{"formula": "Ga2Ca2O5", "sg": "Ima2, No. 46", "case": "(001) plane strained biaxially by -1%", "xc": "HSEsol", "theoretical smallest direct gap [eV]": 4.034}
{"formula": "Al4B2N2As3P", "sg": "P1, No. 1", "xc": "r2SCAN+D3(BJ)", "theoretical smallest direct gap [eV]": 0.563}
{"formula": "hexagonal Li3Sb", "sg": "P63/mmc, No. 194", "case": "(0001) plane strained biaxially by +3.6%", "xc": "DFT-PBEsol", "theoretical smallest direct gap [eV]": 1.724, "measured": "Li3Sb (Fm-3m): smallest direct gap = 3.1 eV (film, optical)"}
{"formula": "InSiTe3", "case": "sheet, +1.5% biaxial strain in its plane", "xc": "DFT-PBEsol", "theoretical smallest direct gap [eV]": 0.895}